Q: What does DFT (PBEsol) give for L21 GaIr2Mn?
A: The θD from elastic constants is 347.9 K.

Task: estimate the DFT (r2SCAN) result for the Au-Pd-In compound AuPd4In (Cmmm, no. 65).
Answer: θD from elastic constants 249.0 K

Q: What does PET-MAD-S 1.6 (machine-learned potential) give for Cs3FH2 (Immm, no. 71)?
A: The θD from elastic constants is 151.0 K.

Q: What does DFT (r2SCAN) give for MgCuInTe3 (Cm)?
A: The θD from elastic constants is 197.3 K.

Task: estimate the DFT-LDA result for the Mn-Ir-Ni-Al compound MnIrNiAl (Pmmm, no. 47).
Answer: θD from elastic constants 397.0 K

Task: estimate the DFT (PBEsol) result for Ca2PbO3 (P-3m1).
Answer: θD from elastic constants 427.1 K

Task: estimate the DFT (PBEsol) result for the hafnium nickel oxide Hf3NiO (Cmcm, no. 63).
Answer: θD from elastic constants 341.7 K

Task: estimate the DFT (r2SCAN) result for La4SbScSe2 (P2/m, no. 10).
Answer: θD from elastic constants 197.6 K

Task: estimate the DFT (r2SCAN) result for the Ru-Ga compound RuGa2 (P4/mmm, no. 123).
Answer: θD from elastic constants 394.6 K
When RuGa2 (orthorhombic TiSi2 type, Fddd) is measured, the Debye temperature is 450 K (ceramic, from elastic constants, ultrasonic pulse echo).

Task: estimate the DFT (r2SCAN) result for the V-Au compound VAu2 (P6/mmm, no. 191) (remark: not the ground state; doubtful).
Answer: θD from elastic constants 231.5 K

Q: What does DFT (PBEsol) give for Ba2HfOS3 (Immm, no. 71)?
A: The θD from elastic constants is 299.9 K.

Q: What does DFT (r2SCAN) give for AgCd2AlS4 (I-42m)?
A: The θD from elastic constants is 244.9 K.